Calculated properties

Calculations on a lead dopant on an indium site (next to 4 As) in In6PAs3Sb2 (No. 115) (site fraction 1/12) with r2SCAN+rVV10 yield a calculated occupied-unoccupied gap of 0.000 eV.
With EAM (force field), we obtain for the (010) surface of Ti2TaMo6 (C2/m) (19.8 Å film) a surface energy γ of 2.20 J/m².
With HSE06, we obtain for a gallium dopant on an indium site in GdInO3 (gadolinium indate) (No. 185) (site fraction 1/6) a calculated maximum bandgap in the neighbourhood of the Fermi energy of 3.547 eV, a calculated occupied-unoccupied gap of 3.547 eV, a cell spin magnetic moment of 42 μ_B and a maximum site-projected spin moment of 6.939 μ_B.
With WC, we obtain for Sc4Rh2CuZn (No. 166) an average DOS within approximately ±0.2 eV of the Fermi level of 0.647 states/eV per atom.
Calculations on ThZr2O6 (No. 12) with r²SCAN yield an effective mass of electrons of 1.70 m_e.
With HSE12, we obtain for the (001) face of Gd2S3 (gadolinium(III) sulfide) (No. 62) (d_slab = 15.1 Å) an electron affinity of 3.22 eV.
Calculations on Ni3AlZn2Ga (No. 12) with MACE-MPA-0 (machine-learned potential) yield an average volume per atom of 13.5 Å³/atom.
Calculations on a neutral vacant nitrogen site (site 3 of 4) in Sc7GaN8 (No. 12) (32-atom supercell, referenced to the pure elements) with r²SCAN yield a defect formation enthalpy ΔH_f of 4.14 eV.
Calculations on Pb substituting for Sn in A15 Mo3Sn (Pm-3n) (1 in 8) with r2SCAN+rVV10+SOC yield an average DOS within approximately ±0.4 eV of the Fermi level of 0.560 states/eV per atom.
Calculations on a neutral P vacancy (6-fold site) in ScRu6P4 (P-6m2) (33-atom cell) with HSE06 yield an average DOS within approximately ±0.4 eV of the Fermi level of 0.349 states/eV per atom.
In experiments on In2S3 (I41/amd), the band gap is 2.12 eV (powder, optical characterisation). With rVV10, we obtain for In2S3 (indium sulphide) (No. 55) a calculated maximum bandgap in the neighbourhood of the Fermi energy of 0.843 eV and a calculated occupied-unoccupied gap of 0.843 eV.
With BEEF-vdW, we obtain for K5LiSb2 (No. 166) a bulk modulus B_0 of 13 GPa.
Calculations on the (100) face of Ti2VPd8 (No. 12) (d_slab = 13.1 Å) with OFR2 yield a WF of 3.64 eV.
Calculations on Mg3GaAlN4 (No. 9) with PBEsol yield an a of 9.997 Å, a unit-cell parameter b of 7.253 Å and a lattice parameter c of 5.496 Å.
Calculations on Zr2HfSiO8 (No. 82) with PBEsol yield a hole eff. mass (directional harmonic avg.) of 2.041 m_e, a frequency of the highest optical mode at Γ in the computed cell of 833.4 cm-1, a ΔE_mix vs. I41/a ZrHfO4 and I41/a ZrSiO4 of -0.894 meV atom⁻¹, a G_VRH of 36.70 GPa, a Young's modulus (Voigt–Reuss–Hill average) of 104.5 GPa and an isotropic Poisson ratio (VRH) of 0.424.
With HISS, we obtain for a slab cut parallel to the (100) plane of Cd2HgTe3 (thickness ≈ 14 Å, indexed as {11-20} in the underlying hexagonal cell, Se substituted for the outermost Te) a calculated minimum direct band gap of 1.938 eV.